Simulation summary

At the LAK level, Sr2PbGe3Sb3As (Cm) (remark: doubtful: it includes the strain energy of another functional's geometry) shows a formation energy of -0.28 eV/atom.
According to MACE-MPA-0 (machine-learned potential), Rb2Zn2OSe2 (C2/m) has a formation energy of -1.15 eV/atom.
According to HSE06, tetragonal NbIrNiZn (I4̄m2) has a formation energy of -0.47 eV/atom.
According to PET-OMat-S (machine-learned potential), tetragonal HfTiSi (P4/nmm) has a formation energy of -0.72 eV/atom.
At the r²SCAN+rVV10 level, monoclinic CuV₂Te₄ (C2/m) (remark: doubtful: it includes the strain energy of another functional's geometry) shows a formation energy of -0.41 eV/atom.
At the LDA level, InAl2AsSb2 (P3m1) shows a formation energy of -0.15 eV/atom.
At the MACE-MPA-0 (machine-learned potential) level, hexagonal Mg₂ZnO₃ (P6̄m2) shows a formation energy of -2.36 eV/atom.
At the r²SCAN level, monoclinic ordered CaGa₂Se₁.₅S₂.₅ (Pm) shows a formation energy of -1.26 eV/atom.
At the PET-OMat-S (machine-learned potential) level, orthorhombic CaMgC₃ (Pmn2₁) shows a formation energy of -0.03 eV/atom.
According to PBEsol, monoclinic GeSiC (Cm) has a formation energy of 0.35 eV/atom.
According to r²SCAN, rhombohedral La₃Zn₃Si₂Ge (R32) has a formation energy of -0.74 eV/atom.
According to r²SCAN, BaLa2O3 (P-3m1) has a formation energy of -2.97 eV/atom.
According to r²SCAN, hexagonal Y₃CuSi₂Al₃ (P6̄2m) has a formation energy of -0.69 eV/atom.
According to BEEF-vdW, tetragonal ordered In₀.₂Al₀.₈P₀.₂Sb₀.₈ (I4̄) has a formation energy of -0.21 eV/atom.
At the LDA level, tetragonal Pt₂NiGa (P4/mmm) shows a formation energy of -0.41 eV/atom.
At the WC level, Ta3TiN2 (P3m1) (remark: doubtful: it includes the strain energy of another functional's geometry) shows a formation energy of -1.10 eV/atom.
According to r²SCAN+rVV10, orthorhombic CoPtAl₂ (Pmc2₁) (remark: doubtful: the cell's symmetry or starting geometry may have kept it from a lower structure) has a formation energy of -0.56 eV/atom.
At the HSE06 level, rhombohedral CdZn₂As₂ (R3̄m) (remark: doubtful: it includes the strain energy of another functional's geometry) shows a formation energy of -0.02 eV/atom.
At the PET-OMAD-S (machine-learned potential) level, tetragonal Ti₂TaSb (P4/mmm) shows a formation energy of -0.32 eV/atom.
At the r²SCAN level, hexagonal NbNi₃ (P6₃/mmc) shows a formation energy of -0.27 eV/atom. Measurements on NbNi3 (Pmmn) find a formation enthalpy of -127.2 kJ/mol (powder, calorimetry).
According to HSE06, monoclinic Pb₅ZnS₅Te (Cm) has a formation energy of -0.56 eV/atom.
At the LDA level, SnInPSe (P3m1) (remark: doubtful: it includes the strain energy of another functional's geometry) shows a formation energy of -0.20 eV/atom.
According to r²SCAN, rhombohedral Si₂Al₃ (R3̄m) has a formation energy of 0.26 eV/atom.
At the LDA level, tetragonal MgPt₅As (P4/mmm) (remark: doubtful: it includes the strain energy of another functional's geometry) shows a formation energy of -0.46 eV/atom.
According to PET-OMat-S (machine-learned potential), cubic MnCoNiMg (F4̄3m) has a formation energy of -0.03 eV/atom.
At the r²SCAN+rVV10 level, orthorhombic TiAu₅ (Cmmm) shows a formation energy of -0.18 eV/atom.
According to PBEsol, tetragonal ZrHf₂NbN₄ (P4/mmm) has a formation energy of -1.71 eV/atom.
At the SevenNet-l3i5 (machine-learned potential) level, Mg2InN (R-3m) shows a formation energy of -0.44 eV/atom.
According to PBEsol, orthorhombic Sn₂Ge₃C (Imm2) has a formation energy of 0.41 eV/atom.
At the PET-MAD-S 1.6 (machine-learned potential) level, tetragonal CaMgSF₂ (P4mm) shows a formation energy of -3.23 eV/atom.
At the LDA level, tetragonal CuGa₂S₄ (I4̄) (remark: doubtful: it includes the strain energy of another functional's geometry) shows a formation energy of -0.59 eV/atom.
At the optB88-vdW level, cubic Pd₇Te (Fm3̄m) shows a formation energy of -0.10 eV/atom.